First-principles data

We ran PBE on Pd4Pt2GeSi2 in Amm2, orthorhombic and found that its length of lattice vector a is 3.625 Å, its b lattice parameter is 11.02 Å, its unit-cell edge length c is 6.771 Å, its ρ_calc is 11.60 g/cm³, its mean NN distance is 2.470 Å and its minimum atomic pair distance r_min is 2.379 Å.
When Ti3Co3SiGe2 in P-6 is calculated with LDA (remark: doubtful: it includes the strain energy of another functional's geometry), the alloy formation enthalpy from the P31m parent compounds TiCoGe and TiCoSi is 4.055 meV/atom.
We ran PBE on lithium niobite (LiNbO2) (remark: doubtful: it includes the strain energy of another functional's geometry) and found that its enthalpy of formation is -2.38 eV/atom.
When the (001) B20 RuGe surface (4.8 Å film) is calculated with SevenNet-0 (machine-learned potential), the E_surf is 1.01 J/m2.
We ran PBEsol on the (001) NiW2 surface in I4/mmm, tetragonal (8.3 Å film) and found that its density of states within about 0.2 eV of the Fermi energy is 1.060 states/eV per atom.
We ran PBEsol on SnMn6YSi3Ge2 in P-6m2, hexagonal (remark: doubtful: it includes the strain energy of another functional's geometry) and found that its alloy formation enthalpy from the P6/mmm parent compounds YMn6Sn4Ge2 and YMn6Si4Ge2 is 51.04 meV/atom.
We ran LAK on the (001) titanium dioxide surface in Pnma, orthorhombic (18.0 Å film) and found that its ionisation energy is 6.95 eV. As measured, TiO2 (P42/mnm) has an ionisation energy of 7.57 eV (single crystal, (001) face, UPS work function plus XPS valence-band edge).
We ran PBE on the point defect N_O in cubic rhenium trioxide (1 in 24) (remark: doubtful) and found that its density of states within about 0.4 eV of the Fermi energy is 0.216 states/eV per atom.
We ran r2SCAN on the point defect Nb_Ti (site 1 of 2) in Co4Ti4SbAs3 in P-43m, cubic (1 in 8) and found that its substitutional energy is 1.46 eV.
We ran LDA on the (11-20) ZnHgSe2 surface in R3m, rhombohedral (10.4 Å film) and found that its E_surf is 0.35 J/m2.
We ran revPBE+D3(BJ) on alpha-MgCl2 in R-3m (remark: doubtful: it includes the strain energy of another functional's geometry) and found that its enthalpy of formation is -2.02 eV/atom. In experiments on it, the formation enthalpy is -641.3 kJ/mol (hexagonal, 298 K).
When magnesium metavanadate in C2/m, monoclinic is calculated with PBEsol, the average bond length from V to its 5 closest atoms is 1.816 Å.
When GeSiO4 in P21, monoclinic is calculated with PBE, the average bond length from Ge to its 4 closest atoms is 1.761 Å.
When the neutral point defect V_C in AlTi2C MAX phase (32-atom cell, from the pure elements) is calculated with SevenNet-l3i5 (machine-learned potential), the E_form is 2.67 eV.
When the point defect Cu_Co (site 1 of 2) in orthorhombic dicobalt silicide (1 in 16) is calculated with PBEsol, the substitutional energy is 0.70 eV.
When the (001) C54 titanium disilicide surface (8.5 Å film) is calculated with PBE, the workfunction is 3.67 eV. Experimentally, TiSi2 (Fddd) has a work function of 4 eV.
When IrRhCo2 in Pmm2, orthorhombic is calculated with PBE, the atomic volume is 12.7 Å^3/atom.
When the neutral point defect Ge_i in germanium nitride in I-43d, cubic (28-atom cell, N-rich) is calculated with PBE (remark: doubtful: it includes the strain energy of another functional's geometry), the E_form is 7.73 eV.
When a neutral Se vacancy in antifluorite K2Se in Fm-3m (24-atom cell) is calculated with LDA, the calculated largest spacing between adjacent energy levels near the Fermi level is 1.431 eV and the calculated E_gap (HOMO-LUMO) is 0.588 eV.
We ran PBEsol on the (11-20) molybdenum mononitride surface in P63/mmc, hexagonal (5.7 Å film) and found that its workfunction is 4.24 eV. In experiments on MoN (phase not stated), the work function is 5.33 eV (capacitor top electrode material).
When BiNiP in Pca21, orthorhombic is calculated with r2SCAN, the density of states within about 0.4 eV of the Fermi energy is 0.414 states/eV per atom.
When the neutral point defect V_Mg in alpha-magnesium hydride in P42/mnm, tetragonal (48-atom cell) is calculated with r2SCAN, the calculated largest spacing between adjacent energy levels near the Fermi level is 3.762 eV and the calculated E_gap (HOMO-LUMO) is 0.000 eV.
When manganese phosphorus triselenide in C2/m, monoclinic is calculated with rev-vdW-DF2, the atomic volume is 22.8 Å^3/atom.
We ran PBE+D3 on the point defect Bi_Ge in GeSi2C2Sn in I-4m2, tetragonal (1 in 5) and found that its density of states within about 0.4 eV of the Fermi energy is 0.143 states/eV per atom.